Simulation summary

crystal; space group; case; functional; remark; result; measured
Ge2KO6Sc; C2/c; -; DFT-HSE06; -; volume 13.2 Å³ per atom; -
Cu2KSe2; I4/mmm; -; DFT-r2SCAN; -; net moment 0.00 μB per atom; -
CaMoO6Sr2; P21/c; -; r²SCAN+rVV10; -; net moment 0.00 μB per atom; -
beta-trilithium tantalate; -; -; DFT-HSE06; -; energy of formation -2.58 eV per atom; -
Rh3CuAl2; P-3m1; (10-12) surface; DFT-r2SCAN; -; surface energy 2.20 J/m²; -
Al3Cr2Dy2Fe12; R-3m; (21-31) slab; DFT-r2SCAN; -; surface energy 1.86 J/m²; -
CuAlTe2 (copper aluminum telluride); I-42d; -; DFT-r2SCAN; -; "computed gap's slope with the logarithm of the volume -5.62 eV; gap's slope with pressure 100.2 meV per GPa; computed least direct gap's slope with the logarithm of the volume -5.66 eV"; -
La3Co4Si4; Immm; -; DFT-r2SCAN; -; "shear modulus 43 GPa; Young's modulus 112 GPa"; -
O4SiV2; Fd-3m; (310) slab; r²SCAN+U; -; surface energy 1.99 J/m²; -
CaN2Si2Sr2; P21/m; -; r²SCAN with the coupling to phonons; -; Sommerfeld coefficient γ in r2SCAN 2.99 mJ/(mol K²); -
Sb2SnTe4; R-3m; -; vdW-DF3-opt2; -; net moment 0.00 μB per atom; -
Sn5Te6; R-3m; -; r²SCAN+rVV10; -; bulk modulus 37 GPa; -
Al2MgZr; P4/mmm; -; DFT-r2SCAN; -; energy of formation -0.40 eV per atom; -
HfPS; Immm; -; Boltzmann equation in r²SCAN; "without scattering by electrons; metallic, and in good metals electrons carry most of the heat; the lattice part leaves out scattering by electrons, so may be too high"; "ratio of the best direction's lattice thermal conductivity to the worst's at 300 K by the Boltzmann equation in r2SCAN 1.53; lattice thermal conductivity in its worst direction at 300 K by the Boltzmann equation in r2SCAN 13.35 W/(m K); mean lattice thermal conductivity in r2SCAN at 300 K 17.97 W/(m K)"; -
N4Sc5; R-3m; -; DFT-r2SCAN; -; "density 4.01 g/cm³; energy above competing phases 16 meV/atom; cohesive energy 6.31 eV/atom; states at Fermi level 0.28 per eV per atom"; -
In5Pd2Sc4; Pbam; (201) slab; DFT-r2SCAN; -; surface energy 1.11 J/m²; -
β′-As2Te3; P21/m; -; an independent-particle absorption spectrum (r²SCAN+D4, shifted to HSE06's gap); -; "computed height of the onset of absorption above the band gap 0.12 eV; birefringence at 589 nm 1.681; refractive index at 589 nm 5.84"; As2Te3 (phase not stated): refractive index = 3.8 (film, wavelength 1-8 um)
ZnBe2S3; Cc; -; DFT-r2SCAN; -; "density 3.11 g/cm³; energy above competing phases 17 meV/atom; cohesive energy 4.11 eV/atom"; -
Ba3Sc4O9; R-3; -; DFT-r2SCAN; -; volume 14.4 Å³ per atom; -
Bi2MnS4; C2/m; -; r²SCAN+rVV10; -; net moment 0.00 μB per atom; -
Au2La3N; Cmcm; wavelength: 633, thickness: 10; PBEsol, from the optical spectrum; -; plasma energy of the free electrons 2.63 eV; -
Ag2HgGeTe4; I-4; -; DFT-HSE06; -; lattice thermal conductivity in its best direction at 300 K by the Boltzmann equation in HSE06 0.80 W/(m K); -
Hf2GaC; P63/mmc; -; DFT-PBEsol; -; "logarithmic mean energy of the phonons that couple 16.4 meV; product of λ and the phonons' mean square energy 202 meV²"; -
TlSrCl3; Pnma; carriers: electrons; DFT-HSE06; -; "electron mass in HSE06, in the lightest direction 1.23 mₑ; electron mass in HSE06, in the heaviest direction 3.17 mₑ; assured density-of-states mass of the electrons in HSE06 1.89 mₑ; complexity factor of the electrons in HSE06 1.5; assured complexity factor of the electrons in HSE06 1.4; least vertical distance from the electrons' band to the next, near its edge, in HSE06 0.00 eV"; -
antiperovskite CInSc3; -; (210) slab; DFT-r2SCAN; -; work function 3.28 eV; -
CrP3O9 (chromium(III) metaphosphate); Cc; -; r²SCAN+U; -; "density 3.04 g/cm³; energy above competing phases 9 meV/atom"; -
Bi3La3O11; Pn-3; -; DFT-r2SCAN; -; "width of the clear window above the lowest plasmon 0.00 eV; width of the hyperbolic range of photon energy 0.00 eV; chroma C* 7; lightness L* 48; redness a* 2; yellowness b* -7"; -
cubic indium digermanate; -; -; DFT-r2SCAN; -; volume 10.5 Å³ per atom; In2Ge2O7 (C2/m): volume = 12.54 Å³/atom (diffraction)
spinel cobalt gallate; -; -; r²SCAN+U; without LO-TO splitting; top optical phonon 712 cm⁻¹; -
Ba2IrO6Sn; Fm-3m; -; DFT-r2SCAN; -; "shear modulus 89 GPa; Young's modulus 229 GPa"; -
ZrTiN2; P4/mmm; -; r²SCAN, for the best-conducting or the mean polarisation; -; energy of the lowest plasmon for the best-conducting or the mean polarisation 2.77 eV; -
orthorhombic tellurium(VI) fluoride; -; (230) slab; r²SCAN+rVV10; -; surface energy 0.13 J/m²; -